Cd2SnSe4 (space group P-42m)
functional: r2SCAN
electronic permittivity by r2SCAN: 6.69

Ca2CdAs2 (space group Cmc2_1, No. 36)
functional: HSE06
computed band gap: 1.63 eV
expt.: band gap = 1.0 eV (UV/vis absorption)

Sb2S2BrCl (space group Pmc2_1, No. 26)
functional: r2SCAN
mean electron effective mass: 0.57 electron masses

Cs2BaF4 (space group Pbam, No. 55)
functional: r2SCAN
formation energy: -3.38 eV per atom

Cs5KAs2 (space group P4/mmm, No. 123)
functional: r²SCAN+rVV10
formation energy: -0.41 eV per atom

KSrAs (space group P63/mmc), element: Sr
functional: a learned potential, harmonic, on a structure that the potential relaxed and DFT didn't
lowest optical phonon at Γ (negative if imaginary) by a learned potential: 89 cm⁻¹
highest phonon at Γ without the LO shift by a learned potential: 165 cm⁻¹
lowest phonon among the waves that double the cell (negative if imaginary) by a learned potential: 31 cm⁻¹
most imaginary phonon (negative, or 0 if there is none) by a learned potential: 0 cm⁻¹
top of the phonon spectrum by a learned potential: 185 cm⁻¹
mean phonon frequency by a learned potential: 113 cm⁻¹

Rh2Ir7C (space group R3m)
functional: r2SCAN
density: 19.47 g/cm³
cohesive energy: 6.71 eV/atom
states at Fermi level: 0.902 per eV per atom

Pd2PtAg (space group Cmmm, No. 65)
functional: r2SCAN
net magnetic moment: 0.00 μB per atom

cubic BaZrO3 (space group Pm-3m)
functional: r²SCAN+rVV10
binding energy of the indirect exciton with the ions' screening: 0.0123 eV
binding energy of the lowest exciton with the ions' screening: 0.0123 eV
radius of the lowest exciton with the ions' screening: 10.2 Å
share by which the ions weaken the lowest exciton's binding: 95 %
phonon energy under which nine tenths of the ions' screening lies: 87 meV

Pd2As (space group Fm-3m, No. 225)
functional: r2SCAN
share of sunlight that a flat surface absorbs: 35 %
plasmonic quality −ε1/ε2 at 800 nm: 1.64
reflectance at 800 nm: 77 %
transmittance of daylight through a film 10 nm thick: 52 %
contrast of the reflectance between polarisations at 800 nm: 0 points

TlTe2 (space group P-3m1, No. 164)
functional: r²SCAN+rVV10
width of the hyperbolic range of photon energy: 0.00 eV
chroma C*: 1
lightness L*: 96
redness a*: -1
yellowness b*: 1
least plasma energy over polarisations: 7.08 eV

Tl2PtTiS4 (space group I4/mcm)
functional: PBE
mean electron effective mass: 0.33 electron masses